(110) BPC2 surface in P2221, d_slab = 14.3 Å
functional: RPBE
computed electronic band gap: 0.4 eV

CaSrK5P3 in I-4m2
functional: PBE
computed electronic band gap: 0.5 eV

Li2Al2SiGe3O12 in P1
functional: PBE+D3(BJ)
computed electronic band gap: 3.6 eV

Ga2AlN3 in Cmc21
functional: PBE
computed electronic band gap: 2.5 eV
measured: Ga2AlN3 (alloy, P63mc): band gap 4.09 eV (film, photoluminescence peak)

SrCaTi2O6 in Fm-3m
functional: HSEsol
computed electronic band gap: 3.3 eV

TiMn2Sn in Ama2
functional: PBEsol
computed electronic band gap: 0.0 eV

Zn2CdO3 in Cm
functional: LDA
computed electronic band gap: 0.2 eV

strontium monosulfide, thin (001)-oriented layer, about 12 Å thick, with barium in place of the outermost strontium
functional: PBE0@PBE
computed electronic band gap: 3.9 eV

HfSSe in P2/m
functional: HSE06@PBE
computed electronic band gap: 1.4 eV

C in Fd-3m, (111) surface, 18.6 Å film, hydrogen-capped
functional: HSE06@PBE
computed electronic band gap: 3.3 eV
measured: bulk C (diamond, Fd-3m): band gap 5.5 eV (bulk)

(110) HgNi2Si surface in P4/mmm, d_slab = 16.1 Å
functional: PBE
computed electronic band gap: 0.0 eV

(311) antifluorite dimagnesium germanide surface, d_slab = 13.4 Å
functional: PBEsol
computed electronic band gap: 0.0 eV
measured: bulk Mg2Ge (cubic, Fm-3m): band gap 0.55 eV

Mo2Ti2CN in I-4m2
functional: RPBE
computed electronic band gap: 0.0 eV

AlGa3P2As2 in Fmm2
functional: HSE06
computed electronic band gap: 2.0 eV

AlIn3Sb2Bi2 in Fmm2
functional: PBE+D3(BJ)
computed electronic band gap: 0.0 eV

trimagnesium diphosphide in Pn-3m
functional: HSE06@PBE
computed electronic band gap: 1.8 eV
measured: Mg3P2 (Ia-3): band gap 1.6 eV (approximate value)

BaMgC2O6 in R-3m, (11-20) surface, 10.1 Å film
functional: PBE0@PBE
computed electronic band gap: 6.7 eV

Ag2Li2NaF5 in Imm2
functional: HSE06@PBE
computed electronic band gap: 2.8 eV